Calculated properties

compound, symmetry, case, observed, functional, result
La2Ag2Hf3O10 (lanthanum silver hafnium oxide), I4/mmm, -, -, LDA, average electron effective mass 0.61 m₀
B1 InN, -, at 10 GPa, InN (P63mc) at ambient pressure: volume 15.39 Å³/atom (diffraction), LDA, average volume per atom 11.7 Å³ per atom